According to r2SCAN, CrVO4-type indium phosphate (at 600 K) has a frequency below which phonons contribute 50% of κL in 100 nm grains of 83 cm⁻¹ and a frequency below which phonons contribute 90% of κL in 100 nm grains of 245 cm⁻¹. At the r2SCAN+U and HSE06 level, monoclinic La₂AlCrO₆ (C2/m) shows an εs of 24.3. According to r2SCAN+U and HSE06, monoclinic AgV₂(PO₄)(P₂O₇) (C2/c) has a frequency of the strongest IR mode of 1077 cm⁻¹, an infrared intensity IIR of the strongest IR-active phonon of 2040 km/mol, a total IR intensity of 16086 km/mol and a largest ωLO among the polar modes of 1239 cm⁻¹. At the HSE06 level, orthorhombic InTa₂F₁₁ (Ibam) shows an electronic dielectric constant of 2.25, a RI of 1.50, a Δn of 0.031, a sub-gap reflectivity R of 0.040 and a high-frequency polarizability α∞ of 17.9 Å³ per formula unit. According to r2SCAN+U, triclinic Ag₂CoAlF₇ (P-1) (remark: has imaginary modes) has a most negative vibrational frequency of the lattice of -19 cm⁻¹, a highest phonon frequency ω_max of 678 cm⁻¹ and a maximum longitudinal phonon frequency at the Gamma point of 672 cm⁻¹. At the r2SCAN+rVV10 level, orthorhombic BaTeS₃ (Pnma) shows a Ba rms displacement from equilibrium along a, ⟨u_a²⟩^(1/2), at 298 K of 0.129 Å, an RMS atomic displacement (Ba, b axis, 298 K) of 0.140 Å, a root-mean-square displacement of barium along the c axis at 298 K of 0.123 Å, a Te rms displacement from equilibrium along a, ⟨u_a²⟩^(1/2), at 298 K of 0.102 Å, an RMS atomic displacement (Te, b axis, 298 K) of 0.106 Å and a root-mean-square displacement of tellurium along the c axis at 298 K of 0.115 Å. According to r2SCAN, SbO2F (Cc) has a piezoelectric stress coefficient e33 maximized over crystal orientation of 0.49 C/m2, a maximum d33 over all directions of 5.6 pC/N, a largest piezoelectric shear constant d of 10.4 pC/N, a magnitude of the hydrostatic piezoelectric coefficient dh of 0.7 pC/N, a maximum longitudinal piezoelectric voltage coefficient of 45.1 mV m/N and a highest thickness coupling coefficient k_t² of 1.2 %. Experimentally, CaAuIn2 (Cmcm) has a resistivity of 25 μΩ cm (295 K). At the r2SCAN level, orthorhombic CaAuIn₂ (Cmcm) shows an a-axis resistivity at 300 K of 13 μΩ·cm, an electrical resistivity along the b axis at 300 K of 19 μΩ·cm and a resistivity parallel to c at 300 K of 14 μΩ·cm.